Crystal  Symmetry  Case  Method  Volume [Å³ per atom]  measured
rhombohedral GaBP2  R3m, rhombohedral  +0.8% equibiaxial strain in (0001)  PBE  16  -
cubic Ta3NbC4  Pm-3m, cubic  -  r2SCAN  11  -
orthorhombic Mg3FeSi2O8  Pmc21, orthorhombic  -  PBEsol  10  -
WMoN2  Pmm2  -  revTPSS  10  -
TiAlO3  R3c  -  MACE-MPA-0 (machine-learned potential)  10  -
tetragonal vanadyl molybdate  I4mm, tetragonal  -  PBE  17  VMoO5 (P4/n): volume = 13.30 Å³/atom (diffraction)
tetragonal BaSr2Ru3O9  P4/mmm, tetragonal  under uniaxial strain of -1% in the [100] direction  PBE  13  -
orthorhombic MnFeCo2Ni4  Pmm2, orthorhombic  under uniaxial strain of +2% in the [100] direction  MEAM (force field)  11  -
MgZnTe2  P-4m2  -  LDA  30  -
Cs2HfS3  P21/m  -  PBEsol  28  -
LaNi2Ge2  I4/mmm  -  r²SCAN+rVV10  17  -
rhombohedral aluminium oxide  R3m, rhombohedral  -  PET-MAD-S 1.6+D3(BJ) (machine-learned potential)  9  Al2O3 (R-3c): volume = 8.49 Å³/atom (diffraction)
rhombohedral CdZn4S4Te  R3m, rhombohedral  -  PBE  23  -
hcp metallic lithium  -  -  PBEsol  20  volume = 21.34 Å³/atom (78 K, diffraction)
fluorite-type Al2Cu  Fm-3m, cubic  -  PET-MAD-S 1.6 (machine-learned potential)  16  Al2Cu (I4/mcm): volume = 14.96 Å³/atom (diffraction)
hexagonal ScGaO3  P63/mmc, hexagonal  +2.4% equibiaxial strain in (11-20)  r2SCAN  11  -